crystal, space group, system, theory, remark, result, experiment
Li5PSe, P4/mmm, -, r2SCAN, -, shear modulus (Hill average) 35.34 GPa; Young's modulus (Hill average) 81.64 GPa; elastic constant C11 99.71 GPa; elastic constant C12 -3.82 GPa; elastic constant C13 23.78 GPa, -
ZrNCl, P4/nmm, lattice fixed to that of UNCl, OFR2, -, calculated band gap 1.99 eV, unstrained ZrNCl (R-3m): band gap 3.0 eV
Pt3Ge, I4/mcm, pressure: 9 GPa, r2SCAN, "doubtful: the average over energy may be far from the value at the Fermi level itself, and can even change the other way", density of states within about 0.2 eV of the Fermi level 0.224 states/eV per atom, -
CrMn2Pd, Fm-3m, -, vdW-DF-C09, doubtful, net magnetic moment 1.14 μB per atom, -
Sr5Ba, P4/mmm, lattice fixed to that of Sr5Ca, r2SCAN-L, -, density of states within about 0.2 eV of the Fermi level 1.301 states/eV per atom, -
ReCo3, P63/mmc, -, PBEsol, -, density 13.77 g/cm³; mean distance to the nearest neighbour 2.472 Å; lattice constant a 5.012 Å; lattice constant c 4.023 Å; mean distance from the Co site to its 12 nearest neighbours 2.490 Å, -
Nb4Mo3Co2, P-3m1, -, LDA, -, calculated band gap 0.00 eV, -
HgGaSSe, P63mc, -, HSE06+D3(BJ), -, calculated band gap 0.00 eV, -
TiVWCo9, R3m, "under biaxial strain of -3.6% in the (11-20) plane, other dimensions fixed", PET-OMat-S (machine-learned potential), -, "energy relative to the unstrained cell 53.06 meV/atom; mean in-plane stress, positive in tension -23.12 GPa", -
La4PtSeS2, P2/m, -, HISS+SOC, -, density of states within about 0.4 eV of the Fermi level 0.495 states/eV per atom, -
C8H9NOS, P-1, pressure: 3 GPa, HISS, doubtful, mean electron effective mass 3.30 electron masses, -
delafossite PdCoO2, R-3m, "ε_[0001] = -1%, uniaxial", PBEsol+U, -, "density of states within about 0.2 eV of the Fermi level 0.117 states/eV per atom; energy relative to the unstrained cell 1.640 meV/atom; uniaxial stress, positive in tension -5.264 GPa", -
Mn5V3, Cmmm, -, PBEsol, -, net magnetic moment 0.24 μB per atom, -
ZrRuFeSn, F-43m, -, SevenNet-l3i5 (machine-learned potential), -, volume 16.5 Å³ per atom, -
ZrMnNi4Te6, Pm, -, rev-vdW-DF2, -, volume 22.5 Å³ per atom, -
PbFe4As10O22, P-1, +1% isotropic strain within the (001) plane, r2SCAN, not the ground state, net magnetic moment 0.54 μB per atom, -
Nb2NiAl3, P63/mmc, -, rev-vdW-DF2, doubtful: it includes the strain energy of another functional's geometry, formation energy -0.52 eV per atom, -
TiRh2B4, Immm, -, r2SCAN, -, calculated band gap 0.00 eV, -
Mg2HgBeTe4, P3m1, -, HSE06, -, density 5.104 g/cm³; mean distance to the nearest neighbour 2.672 Å; lattice constant a 4.429 Å; lattice constant c 14.72 Å; mean distance from the Be site to its 4 nearest neighbours 2.600 Å, -
Nb5Mn4Ni, P4/mmm, -, PET-OMat-S (machine-learned potential), -, volume 14.5 Å³ per atom, -
Hf3NbCN2, Imm2, "ε_[001] = +1%, uniaxial", r2SCAN, -, longest distance from C to its first shell of neighbours 2.310 Å; mean transverse strain -0.221 %, -
In2Al4PSb5, Cm, "-3.6% biaxial strain in the (001) plane, other dimensions held", r2SCAN, -, "mean in-plane stress, positive in tension -5.714 GPa", -
Sc2ZrTaN4, P2/m, "ε_[001] = +0.75%, uniaxial", r2SCAN, -, lattice constant a 5.477 Å; lattice constant b 3.157 Å; lattice constant c 5.564 Å; density 7.648 g/cm³; mean distance to the nearest neighbour 2.231 Å; shortest distance from N to its first shell of neighbours 2.217 Å, -
Hf2TiVO8, Pmmm, -, SOGGA, doubtful, density of states within about 0.4 eV of the Fermi level 0.293 states/eV per atom, -